Computed values

1. rhombohedral BiFeO3, Cu at the Fe position (CuFe), 1 out of 8: HSE06 computed widest gap near the Fermi level 2.078 eV, computed gap between filled and empty levels 2.078 eV, net spin moment of the cell 3 μB, largest spin moment on one atom 4.064 μB
2. alpha-GeSe (Pnma), Fe at the Ge position (FeGe), 1 out of 16: HSE06 computed widest gap near the Fermi level 1.402 eV, computed gap between filled and empty levels 1.402 eV, net spin moment of the cell 4 μB, largest spin moment on one atom 3.517 μB [measured: undoped GeSe (Pnma): band gap = 1.0 eV (single crystal, optical absorption)]
3. In3Ga5N8 (Cm): PBEsol computed widest gap near the Fermi level 0.746 eV, computed gap between filled and empty levels 0.746 eV
4. Al2B3N6Sc (Cm), Zn at the Al position (ZnAl) (site 2 of 2), 1 out of 6: r2SCAN computed widest gap near the Fermi level 2.565 eV, computed gap between filled and empty levels 0.128 eV
5. InO4V-V, P at the O position (P_{O}) (2-fold site), doped with 12.5% phosphorus: HSE06 (remark: doubtful) computed widest gap near the Fermi level 1.360 eV
6. InN6Sc2Y3 (P-3m1): TPSSh computed widest gap near the Fermi level 1.080 eV, computed gap between filled and empty levels 1.080 eV
7. Nb2O8TiZn (P2): HISS computed widest gap near the Fermi level 5.055 eV, computed gap between filled and empty levels 5.055 eV
8. Sb2Se2Te (R-3m): CAM-B3LYP computed widest gap near the Fermi level 2.707 eV, computed gap between filled and empty levels 2.707 eV
9. ordered In0.4Ga0.6P0.8As0.2 (Imm2): r2SCAN+SOC computed widest gap near the Fermi level 1.274 eV, computed gap between filled and empty levels 1.274 eV
10. Al2P4Sr3 (C2/c), Ti at the Al position (TiAl), doped with 25% titanium: DD-r2SCANH (remark: doubtful) computed widest gap near the Fermi level 1.128 eV
11. ordered KNaS0.5Se0.5 (P4mm), As at the S position (AsS), 1 out of 4: PBEsol computed widest gap near the Fermi level 1.396 eV, computed gap between filled and empty levels 0.000 eV
12. BFN2Sr2 (Pnma): DD-r2SCANH computed widest gap near the Fermi level 5.048 eV, computed gap between filled and empty levels 5.048 eV
13. Ba2LaO6Ta (C2/m), As at the O position (AsO) (4-fold site), 1 out of 24: LDA computed widest gap near the Fermi level 1.237 eV, computed gap between filled and empty levels 0.401 eV
14. In2STe2 (Fdd2): HSE06 computed widest gap near the Fermi level 1.875 eV, computed gap between filled and empty levels 1.875 eV
15. Ag2S4SnZn (I-42m): HSE06 computed widest gap near the Fermi level 1.381 eV, computed gap between filled and empty levels 1.381 eV
16. LiNaTe (Pnma): HSE06 computed widest gap near the Fermi level 3.237 eV, computed gap between filled and empty levels 3.237 eV
17. ZnN6 (C2), Cl substituting for Zn, 12.5% Cl: r2SCAN computed widest gap near the Fermi level 2.383 eV, computed gap between filled and empty levels 0.184 eV
18. MgPb3S3Se (R3m): HSE06 computed widest gap near the Fermi level 0.741 eV, computed gap between filled and empty levels 0.741 eV
19. Cl6LiNa2Sc (R3), Sr at the Na position (SrNa) (site 2 of 2), 1 out of 6: TASK computed widest gap near the Fermi level 5.248 eV, computed gap between filled and empty levels 0.000 eV
20. Al4As4B3P3 (R3m), neutral P-on-As antisite defect (PAs) (site 4 of 4), cell size N_atoms = 56: HSE06 computed widest gap near the Fermi level 1.226 eV, computed gap between filled and empty levels 1.226 eV
21. BiClO3Se (P2_12_12_1), neutral F at an interstitial site (F_{i}), cell size N_atoms = 24: HSE06 computed widest gap near the Fermi level 3.338 eV, computed gap between filled and empty levels 1.283 eV, net spin moment of the cell 1 μB, largest spin moment on one atom 0.230 μB
22. melilite-type MgO7Si2Sr2, Au at the Mg position (AuMg), 1 out of 4: evGW@r2SCAN (remark: doubtful) computed widest gap near the Fermi level 3.697 eV [measured: undoped MgO7Si2Sr2 (P-421m): optical gap = 7.0 eV (roughly, between 10 K and room temperature, from the excitation spectra of Eu²⁺)]
23. InAl5Sb6 (Pm): DD-r2SCANH computed widest gap near the Fermi level 1.756 eV, computed gap between filled and empty levels 1.756 eV
24. As2OS2 (P1), neutral As vacancy (site 4 of 4), 30-atom cell: HISS computed widest gap near the Fermi level 1.477 eV, computed gap between filled and empty levels 1.004 eV, net spin moment of the cell 1 μB, largest spin moment on one atom 0.152 μB